Calculated properties

Zr5Mn4Fe (P4/mmm, no. 123); r²SCAN; ε2 at 3 eV excluding the intraband (Drude) term: 13; ε2 at 5 eV excluding the intraband (Drude) term: 8.9
TaV3Se8 (P-6m2, no. 187); r²SCAN+rVV10; magnetic polarization J: 0.080 T; spin polarization P at the Fermi energy: -15 %
RbVI3 (P6_3cm, no. 185); r²SCAN+U+rVV10; atomic volume: 37.5 Å^3/atom; vs measured: volume = 37.76 Å³/atom (diffraction)
LiCaSb (Pnma); r²SCAN; avg. Bader charge (Li): 0.86 e; avg. Bader charge (Ca): 1.40 e; avg. Bader charge (Sb): -2.26 e
NaCdBi (P63mc); r²SCAN+rVV10; calculated band gap including spin-orbit coupling: 0.00 eV
CrAsS3 (Pnma, no. 62); r²SCAN+rVV10; average spin moment per Cr atom including induced moments: 3 μ_B
TlBaSrYCu2O7 (Pm, no. 6); r²SCAN+U; thallium 6s occupation number per atom: 0.9; Tl 6s-band center vs. VBM (occupied states): -5.39 eV; thallium 6p occupation number per atom: 0.8; Tl 6p-band center vs. VBM (occupied states): -2.57 eV; barium 5p occupation number per atom: 5.9; Ba 5p-band center vs. VBM (occupied states): -11.00 eV
YRh2Ge (I4/mmm, no. 139); r²SCAN; atomic volume: 16.5 Å^3/atom
Mg2Ag3Sn2 (Immm, no. 71); r²SCAN; g(EF): 0.31 per eV per atom
LaRhTiO6 (C2, no. 5); r²SCAN; enthalpy of formation: -2.45 eV atom⁻¹
NdPt2Si2 (P4/nmm, no. 129); r²SCAN; absorption cross section per unit volume of a small sphere in water from 400 to 700 nm: 20 μm²/μm³; absorption cross section per unit volume of a small sphere in water from 700 to 1350 nm: 7.5 μm²/μm³
Ni3Pt2Ga2 (C2/m, no. 12); r²SCAN; g(EF): 0.62 per eV per atom
Rb3NaS2 (Ibam); r²SCAN+rVV10; enthalpy of formation: -1.22 eV atom⁻¹
Ba2AlSn2 (C2/m, no. 12); r²SCAN; absorption cross section per unit volume of a small sphere in water from 400 to 700 nm: 16 μm²/μm³; absorption cross section per unit volume of a small sphere in water from 700 to 1350 nm: 6.6 μm²/μm³
SrHF (P4/nmm, no. 129); HSE06; calculated minimum direct band gap: 3.99 eV; calculated band gap including spin-orbit coupling: 3.99 eV
TiVO3 (R3c); HSE06; maximum absolute local magnetic moment on V (atomic-sphere integration): 1.99 μ_B
YGaI (P-3m1, no. 164); r²SCAN+rVV10; shear modulus of elasticity: 22.3 GPa; modulus of elasticity: 55.0 GPa; lateral contraction ratio ν: 0.23; crystal density: 5.53 g/cm^3; bulk modulus: 30.3 GPa; universal anisotropic index: 2.4
NaBaLaBr6 (P-31c, no. 163); r²SCAN + SOC; spin splitting of the valence band: 0.00 meV; spin-splitting parameter α of the valence band: 0.00 eV Å; conduction band spin-splitting energy: 0.00 meV; conduction-band spin-splitting coefficient α: 0.00 eV Å
Ba4NiTc2O12 (R-3m, no. 166); r²SCAN+U; magnetic polarization J: 0.090 T
Tl3Co2PaO6 (C2/m, no. 12); r²SCAN+U shifted to the HSE06 gap; calculated onset–gap separation (E_onset − E_gap): 0.61 eV; optical absorption edge at 10 μm⁻¹ (direct transitions only): 2.00 eV; α_direct at λ = 589 nm: 13 per μm; photovoltaic efficiency limit of a 0.5 μm film from direct optical transitions: 16.4 %
Ni3RhAs8 (P2/m, no. 10); r²SCAN (remark: metallic, and in good metals electrons carry most of the heat); Pugh's ductility index (B/G): 1.83; longitudinal sound velocity vL: 5.53 km s⁻¹; vt: 3.11 km s⁻¹; vm: 3.46 km s⁻¹; θD: 404 K; κ_min: 1.0 W/mK
C20H26N4O6 (P-1, no. 2); r²SCAN+rVV10 shifted to the HSE06 gap; optical absorption edge at 1 μm⁻¹ (direct transitions only): 4.84 eV; calculated onset–gap separation (E_onset − E_gap): 0.25 eV; optical absorption edge at 10 μm⁻¹ (direct transitions only): 5.35 eV; α_direct at λ = 589 nm: 0.00 per μm; photovoltaic efficiency limit of a 0.5 μm film from direct optical transitions: 0.0 %
Cr2FeGe (Ama2); r²SCAN; shortest Cr–Cr bond length: 2.30 Å; nearest-neighbour Cr–Fe distance: 2.39 Å; nearest-neighbour Fe–Ge distance: 2.57 Å
BaZnAlF7 (P2_1/c, no. 14); r²SCAN; enthalpy of formation: -3.63 eV atom⁻¹